Calculations on ordered Si0.5Ge0.5 in #51 (+3% biaxial strain in the (010) plane) with r²SCAN (remark: without LO-TO splitting) yield a highest zone-center phonon frequency of 445 cm⁻¹. As measured, Si0.5Ge0.5 (diamond-type random alloy, Fd-3m) has a highest zone-centre phonon of 490 cm⁻¹ (film, 300 K, Raman scattering).
With PBE+D3(BJ), we obtain for ordered WS1.5Se0.5 in #8 (-1.5% uniaxial strain along [010]) a lattice constant a of 12.46 Å, a lattice constant b of 3.140 Å, a lattice constant c of 11.06 Å, a density of 8.425 g/cm³, a mean distance to the nearest neighbour of 2.422 Å and a shortest distance from Se to its first shell of neighbours of 2.524 Å.
Calculations on ordered KTa0.5Nb0.5O3 in #225 with PBE yield a lattice constant a of 8.048 Å, a density of 5.710 g/cm³, a mean distance to the nearest neighbour of 2.177 Å, a shortest distance from K to its first shell of neighbours of 2.845 Å and a longest distance from K to its first shell of neighbours of 2.845 Å.
With SevenNet-l3i5 (machine-learned potential), we obtain for Sr2ZrPbO6 in #123 (remark: without LO-TO splitting) a highest zone-center phonon frequency of 692 cm⁻¹.
Calculations on ordered SnS0.5Se0.5 in #166 (R-3m order with 50% unlike pairs) with PET-OMAD-S (machine-learned potential) yield a volume of 24.9 Å³ per atom.
With SevenNet-l3i5 (machine-learned potential), we obtain for CdCuO2 in #123 an elastic constant C44 of 18.89 GPa, a Poisson's ratio (Hill average) of 0.346, a longitudinal speed of sound in a polycrystal of 5.120 km/s, a transverse speed of sound in a polycrystal of 2.486 km/s and an elastic Debye temperature of 365.5 K.
Calculations on rock-salt ScSe in Fm-3m (+2.4% uniaxial strain along [111], other dimensions held) with PBE (remark: without LO-TO splitting) yield a highest zone-center phonon frequency of 217 cm⁻¹.
With PBEsol, we obtain for cubic potassium hexabromostannate a lowest optical phonon at the zone centre (negative if imaginary) of -34.00 cm⁻¹ and a birefringence (extraordinary less ordinary index) of 0.000.